First-principles data

crystal	space group	system	method	θCW (fit to energies of magnetic configurations) [K]	magnon band width W_mag (fit to spin configurations) [meV]	spin-wave velocity vsw from exchange constants fitted to different magnetic orders [km/s]	lab value
tetragonal RbFe2F6	P42/mmc	transition: Néel	r2SCAN+U fit to orders	-327	38	13.1	RbFe2F6 (Pnma): Curie-Weiss temperature = -272 K (from the magnetic susceptibility, on a powder)